DFT results

[r2SCAN] CaWO3 (Pm-3m), at 4 GPa: average DOS within approximately ±0.2 eV of the Fermi level = 0.313 states/eV per atom
[PBEsol] MnGaTe2I (P2/m) (remark: doubtful: it relaxed to a cell whose proportions differ from the given one's by over 8%): formation energy from the elements = -0.02 eV atom⁻¹
[rev-vdW-DF2] GeBi2STe3 (R3m): density ρ = 7.086 g/cm³, mean nearest-neighbour distance = 2.947 Å, unit-cell parameter a = 4.265 Å, unit-cell edge length c = 40.41 Å, average nearest-neighbor distance at the 6-coordinate Bi site = 3.092 Å
[PBEsol] Ag2S (Cmcm), -2.4% biaxial strain in the (100) plane: atomic volume = 18.8 Å³/atom; vs measured: unstrained Ag2S (P21/c): volume = 18.95 Å³/atom (diffraction)
[RPBE] gold: atomic volume = 18.5 Å³/atom; vs measured: volume = 16.88 Å³/atom (293 K, diffraction)
[SevenNet-0 (machine-learned potential)] Co6Cd2CN (P4/mmm) (remark: without LO-TO splitting): highest phonon wavenumber at q = 0 (without LO–TO splitting) = 659 cm^-1
[rev-vdW-DF2] TePF (P-6m2): formation energy from the elements = -0.10 eV atom⁻¹
[HSE06@PBE] BaSrHf2O6 (Fm-3m), +1% biaxial strain in the (111) plane: calculated energy gap = 5.24 eV
[PET-MAD-S 1.6+D3(BJ) (machine-learned potential)] InAlSb2 (R3m), at 2 GPa: atomic volume = 30.4 Å³/atom
[PBE] chromium ditelluride, 2D slab (remark: not the ground state): mean nearest-neighbour distance = 2.699 Å, thickness between the outermost atoms = 3.317 Å, unit-cell parameter a = 3.688 Å, average nearest-neighbor distance at the 6-coordinate Cr site = 2.699 Å
[PBEsol] Ni5AuZn6 (Pmmm), -0.5% uniaxial strain along [100]: longest Zn–neighbour distance in the first coordination sphere = 2.889 Å, avg. transverse strain ε_T = 0.209 %
[PET-OMAD-S (machine-learned potential)] LiPtCd2 (Fm-3m): atomic volume = 16.7 Å³/atom
[GFN1-xTB (tight binding)] SnSiGe2 (I-42d), -1.5% biaxial strain in the (001) plane: E(ε) − E(0) = 3.596 meV atom⁻¹, direction-averaged in-plane stress σ_ip (positive for tension) = -1.544 GPa
[WC] cubic zirconium mononitride, +2.4% biaxial strain in the (001) plane, other dimensions held (remark: without LO-TO splitting): highest phonon wavenumber at q = 0 (without LO–TO splitting) = 487 cm^-1
[PBEsol] CuZr (Pm-3m), -2% biaxial strain in the (111) plane: average Fermi velocity = 3.046 10⁵ m/s, E(ε) − E(0) = 8.787 meV atom⁻¹, direction-averaged in-plane stress σ_ip (positive for tension) = -3.869 GPa
[r2SCAN] CsLiCaF4 (P4/mmm) (remark: doubtful: it includes the strain energy of another functional's geometry): formation energy from the elements = -3.25 eV atom⁻¹
[LDA] TlTcO4 (I41/a): calculated minimum direct band gap = 1.502 eV
[PBE] ReNiP (Pnma): density ρ = 12.51 g/cm³, mean nearest-neighbour distance = 2.255 Å, unit-cell parameter a = 5.563 Å, b lattice parameter = 3.801 Å, unit-cell edge length c = 6.928 Å, average nearest-neighbor distance at the 13-coordinate Re site = 2.716 Å
[PBEsol] Mg2SnSiN4 (I-4): elastic stiffness c13 = 131.2 GPa, elastic stiffness c33 = 185.5 GPa, elastic stiffness c44 = 124.3 GPa
[PBE] Nb3V2N5 (R-3m) (remark: doubtful: it includes the strain energy of another functional's geometry): formation energy from the elements = -0.96 eV atom⁻¹
[PET-OMat-S (machine-learned potential)] CdMn3Se4 (P-3m1), at 1.5 GPa: atomic volume = 19.9 Å³/atom
[r2SCAN] SnSSe (Cc), -1.6% uniaxial strain along [010]: calculated minimum direct band gap = 1.903 eV
[LDA] Mo2Se3Te (P3m1), -3% biaxial strain in the (0001) plane, other dimensions held: calculated minimum direct band gap = 1.023 eV; vs measured: Mo2Se3Te (alloy, P63/mmc): optical gap = 1.42 eV (1 layer, photoluminescence peak)
[PBE] BiSb3Se3Te3, sheet, +1.2% biaxial strain in its plane (remark: doubtful): IP = 5.00 eV
[PBEsol] Ga3Al2N5 (R3m), -0.75% biaxial strain in the (0001) plane: atomic volume = 10.9 Å³/atom
[MS2] InAl7N8 (P3m1): electron band mass = 0.47 m_0
[optB88-vdW] SnGe3O8 (P2), -1% uniaxial strain along [001]: electron band mass = 0.17 m_0
[PBE+U] Gd3Pd7P4 (C2/m): unit-cell parameter a = 15.50 Å, b lattice parameter = 4.026 Å, unit-cell edge length c = 9.469 Å, angle between the a and c axes of the conventional cell = 125.6 degrees; vs measured: a = 15.348, b = 3.999, c = 9.386 Å (293 K, X-ray diffraction, on the paper's own axes)
[PET-OMat-S (machine-learned potential)] Ga2Al2SbAs3 (Cm): Debye temperature derived from elastic moduli = 321.2 K
[r2SCAN+D3(BJ)] Al2TeSe (P63mc): elastic stiffness c13 = 8.18 GPa, elastic stiffness c33 = 31.06 GPa, elastic stiffness c44 = 7.43 GPa, Poisson's ratio (Hill) = 0.248
[LDA] Mg2CdZnO4 (P3m1): atomic volume = 12.7 Å³/atom
[LDA] Ti6CN5 (P2/m), +3% uniaxial strain along [010]: calculated energy gap = 0.00 eV